| formula | space group | case | experiment | theory | remark | result |
|---|---|---|---|---|---|---|
| K2CdSnBi2 | P3m1 | - | - | HISS | - | elastic stiffness c11 43.44 GPa; elastic stiffness c12 19.59 GPa; elastic stiffness c13 7.32 GPa; elastic stiffness c33 25.62 GPa; elastic stiffness c44 0.15 GPa |
| CsAuZnTe2 | Cmme | - | - | optB88-vdW | - | mean atomic volume 35.5 Å3/atom |
| HfPdGe | Pnma | - | - | r2SCAN meta-GGA | - | bulk modulus K 171 GPa |
| LuInB2O6 | R-3 | on the lattice of LuGaB2O6 | - | OFR2 | - | computed lowest direct bandgap 4.989 eV |
| In2GaAs3 | Imm2 | - | - | DFT-LDA | - | mean atomic volume 25.6 Å3/atom |
| Ba2AuP | Fm-3m | - | - | r2SCAN meta-GGA | - | mean atomic volume 30.5 Å3/atom |
| HfTi2C3 | P-3m1 | at 15 GPa | - | DFT (PBEsol) | - | computed band-gap energy 0.00 eV |
| GaCl | Cmcm | +1.6% uniaxial strain along [001] | - | PET-OMat-S+D3(BJ) (machine-learned potential) | doubtful: it relaxed to a cell whose proportions differ from the given one's by over 8% | strain energy per atom 1.236 meV per atom; σ (uniaxial, tension positive) 0.836 GPa |
| TiRhCu2Al8 | P422 | - | - | r2SCAN+D3(BJ)-ATM | - | N(E) within ~0.4 eV of EF 0.426 states/eV per atom |
| In3GaSbAs3 | R3m | - | - | DFT-LDA | - | mean atomic volume 27.6 Å3/atom |
| TlInTi2O7 | C2 | - | - | SevenNet-0 (machine-learned potential) | - | mean atomic volume 14.6 Å3/atom |
| K2MgGeO4 | I-4 | - | - | r2SCAN meta-GGA | - | mean atomic volume 15.4 Å3/atom |
| chalcostibite copper antimony disulfide | Pnma | at 2 GPa | CuSbS2 (orthorhombic chalcostibite, Pnma) at ambient pressure: smallest direct gap = 1.41 eV (powder, UV-VIS-NIR diffuse reflectance) | sX-LDA | - | computed lowest direct bandgap 1.596 eV |
| CSi3 | Pmn2_1 | - | - | r2SCAN meta-GGA | - | mean atomic volume 14.5 Å3/atom |
| Ta2VCN2 | Pm | - | - | HSE06 hybrid DFT | - | N(E) within ~0.2 eV of EF 0.193 states/eV per atom |
| 3R-tungsten disulfide | - | +1% uniaxial strain along [11-20], other dimensions held | - | PET-OMat-S+D3(BJ) (machine-learned potential) | - | strain energy per atom 1.190 meV per atom; σ (uniaxial, tension positive) 2.184 GPa |